First-principles data

We ran DFT-r2SCAN on TaSi4C5 in P3m1 and found that its crystal density is 5.280 g/cc, its mean nearest-neighbour distance is 1.913 Å, its unit-cell parameter a is 3.128 Å, its unit-cell parameter c is 13.11 Å and its Ta-site bond length averaged over the 4 nearest neighbours is 2.066 Å.
We ran DFT-HSE06 on YRh2Al2 in Fmmm and found that its DOS near EF (about ±0.4 eV) is 0.397 states/eV per atom and its maximum phonon frequency at Γ (simulation cell) is 383.4 cm^-1.
We ran PET-OMat-S (machine-learned potential) on Ti3Ta2NbFe3Ru3 in Cmm2 and found that its B0 is 197 GPa.
We ran vdW-DF2 on Ta3W5 in Im-3m and found that its calculated bandgap energy is 0.0 eV.
We ran r²SCAN-L on SrPdIrGe2 in I-4m2 and found that its DOS near EF (about ±0.2 eV) is 0.578 states/eV per atom.
When Ti6Nb4CoPd in I4/mmm (under biaxial strain of +0.5% in the (110) plane) is calculated with DFT-PBEsol, the out-of-plane strain normal to (110) is -0.721 %.
We ran MACE-MPA-0+D3(BJ) (machine-learned potential) on SrPbSO6 in P312 (remark: without LO-TO splitting) and found that its highest Γ-point phonon frequency is 657 cm^-1.
When half-Heusler MgPtSb in F-43m (+0.5% biaxial strain in the (110) plane) is calculated with DFT-PBEsol, the frequency of the lowest Γ-point optical mode (negative values denote imaginary frequencies) is 134.3 cm^-1.
We ran DFT-PBEsol on HfSb2 in I4/mcm and found that its E_form is -0.5 eV atom⁻¹.
When Ga3PAs2 in Imm2 is calculated with PET-OMAD-S (machine-learned potential) (remark: without LO-TO splitting), the highest Γ-point phonon frequency is 351 cm^-1.
When PtMn in R-3m is calculated with r²SCAN+rVV10 (remark: not the ground state; doubtful), the atomic volume is 13 A^3/atom. As measured, PtMn (P4/mmm) has a volume of 14.66 Å³/atom (diffraction).
We ran DFT-PBEsol on HgZnCdSe3 in Cc and found that its B0 is 56 GPa.
We ran DFT-r2SCAN on CaZrGeO5 in P-1 and found that its static dielectric constant is 16.
We ran DFT (LDA) on In2ZnSnN4 in Pm and found that its calculated bandgap energy is 0.0 eV.
When Mn2Al3 in I4/mmm is calculated with DFT-PBEsol, the net spin moment is 0.6 μB per atom.
We ran DFT-HSE06 on ZrAuIn2 in P4/mmm and found that its E_form is -0.4 eV atom⁻¹.
When HfZr3P4 in Pm-3m is calculated with DFT-HSE06, the frequency of the lowest Γ-point optical mode (negative values denote imaginary frequencies) is 94.06 cm^-1.
When NbRu2Fe in I4/mmm is calculated with DFT-HSE06, the calculated bandgap energy is 0.0 eV.
When Pd4CuIn3 in P4/mmm is calculated with DFT-PBEsol, the electrical resistivity at 300 K is 9 μΩ cm.
We ran SevenNet-0 (machine-learned potential) on Ti2W in I4/mmm (under biaxial strain of -1.5% in the (001) plane) and found that its frequency of the lowest Γ-point optical mode (negative values denote imaginary frequencies) is 108.3 cm^-1.
We ran DFT-HSE06 on Y4AgAl3 in Pmmm and found that its calculated bandgap energy is 0.0 eV.
We ran DFT-PBEsol on TaNbSi2C4 in P3m1 and found that its E_form is 0.0 eV atom⁻¹.
We ran DFT-HSE06 on TiNb2Ta2N5 in P3m1 (lattice parameters set to TiNb2Mo2N5 values) and found that its DOS near EF (about ±0.2 eV) is 0.180 states/eV per atom.
We ran PET-OMAD-S (machine-learned potential) on In3Ga2As4Bi in R3m (remark: without LO-TO splitting) and found that its highest Γ-point phonon frequency is 248 cm^-1.